Calculated properties

| compound | symmetry | case | method | remark | result | measured |
|---|---|---|---|---|---|---|
| tetragonal WMoO6 | P4cc | -0.5% biaxial strain in the (001) plane | DFT-LDA | doubtful: the result may have an error that comes from the set-up or the analysis | conduction-band effective mass 0.24 m₀ | - |
| tetragonal PZT 50/50 | P4mm | +1.6% uniaxial strain along [100] | DFT (PBEsol) | - | E_strain 1.900 meV per atom; σ (uniaxial, tension positive) 2.949 GPa | - |
| trigonal Mg3Cd5S7Se | P3m1 | - | DFT (PBEsol) | - | hole eff. mass (directional harmonic avg.) 0.436 m₀ | - |
| KCa4AsO3 | P-6m2 | - | mBJ | doubtful | hole eff. mass (directional harmonic avg.) 3.402 m₀ | - |
| triclinic scandium tantalate | P-1 | +0.5% uniaxial strain along [100] | DFT (PBEsol) | without LO-TO splitting | highest-frequency Γ mode without LO–TO splitting 789 1/cm | - |
| trigonal WSiC2 | P3m1 | - | DFT (PBEsol) | - | formation enthalpy 0.2 eV per atom | - |
| monoclinic RbKRe4As4 | C2/m | +1.5% biaxial strain in the (010) plane | DFT-LDA | - | computed band gap Eg 0.0 eV | - |
| rhombohedral Zr2Ti3 | R-3m | - | DFT (PBEsol) | - | electronic density of states near the Fermi level (within about 0.2 eV) 1.864 states/eV per atom | - |
| rhombohedral Pb4S3Se | R-3m | - | PET-OMat-S (machine-learned potential) | - | atomic volume 28 Å³ per atom | - |
| monoclinic WMo3N4 | P2/m | - | DFT (PBE) | - | electronic density of states near the Fermi level (within about 0.2 eV) 0.437 states/eV per atom | - |
| orthorhombic AuPb4 | Ccce | +1.5% shear strain between [100] and [001] | DFT (PBEsol) | - | computed band gap Eg 0.0 eV | - |
| orthorhombic HfSnO4 | Cmmm | - | GW (G₀W₀@PBE) | - | computed band gap Eg 3.7 eV | - |
| rhombohedral RbTe2Se6 | R-3m | at 2 GPa | DFT (r2SCAN) | - | volume strain εV -6.995 % | - |
| tetragonal LaBiAl2O6 | P4_2/mcm | - | DFT (r2SCAN) | - | hole eff. mass (directional harmonic avg.) 1.061 m₀; energy relative to the ordered I-42m structure 3.101 meV per atom | - |
| rhombohedral SrAl2TiO6 | R32 | at 7.5 GPa | rSCAN | - | hole eff. mass (directional harmonic avg.) 1.332 m₀ | - |
| YPt2Si2 | I4/mmm | - | PET-OMat-S (machine-learned potential) | - | formation enthalpy -1.0 eV per atom | - |
| cristobalite-type boron arsenate | I-4 | +3% biaxial strain in the (110) plane, other dimensions held | DFT (PBEsol) | - | computed band gap Eg 4.3 eV | - |
| tungsten diselenide | - | freestanding sheet | DFT (PBEsol) | - | ionisation energy 5.1 eV | - |
| orthorhombic Ta2VTiSi4 | Pmm2 | - | optB88-vdW | doubtful: it includes the strain energy of another functional's geometry | formation enthalpy -0.2 eV per atom | - |
| HMnO2 | Pnma | started as Pnma | DFT (r2SCAN) | not the ground state | atomic volume 9 Å³ per atom | volume = 8.72 Å³/atom (diffraction) |
| trigonal InGaAsSb | P3m1 | -3.6% biaxial strain in the (0001) plane | PBE+D3 | - | electronic density of states near the Fermi level (within about 0.2 eV) 0.174 states/eV per atom; Fermi velocity averaged over the Fermi surface 3.640 10⁵ m/s | - |
| orthorhombic lutetium tantalate | Pnc2 | - | DFT (PBE) | - | theoretical density 9.050 g/cm^3; average nearest-neighbor distance ⟨dNN⟩ 1.969 Å | LuTaO4 (phase not stated): density = 9.75 g/cm³ |
| germanium phosphide | - | freestanding sheet | LAK | - | E_vac − E_CBM 3.7 eV | - |
| tetragonal TaWCo6 | P4/mmm | - | DFT (r2SCAN) | - | atomic volume 11 Å³ per atom | - |